Computed values

DFT-PBEsol run on AlGaN2 (P3m1), +2.4% uniaxial strain along [0001], other dimensions held finished: harmonic average of the effective mass of holes over crystal directions = 0.561 m0, strain energy = 7.259 meV per atom, uniaxial stress (tension positive) = 8.930 GPa
DFT-HSE06 run on TaPd2In (P4/mmm, no. 123) (remark: doubtful: the cell is unstable against strain in DFT) finished: K_0 = 151 GPa
DFT-r2SCAN run on Ti5Al2C3 (R-3m, no. 166), uniaxial strain ε = -1% along [11-20] finished: unit cell dimension c = 48.61 Å, mass per unit volume = 4.187 g/cm3, mean NN distance = 2.249 Å, minimum first-shell distance around C = 2.062 Å, d_max from C to its first coordination shell = 2.196 Å, mean ε_trans = 0.180 % [expt.: unstrained Ti5Al2C3 (R-3m): a = 3.064, c = 48.23 Å (powder, X-ray diffraction)]
DFT-r2SCAN run on W4CuAgGa2 (Pm, no. 6) finished: V/N = 15 Å³ per atom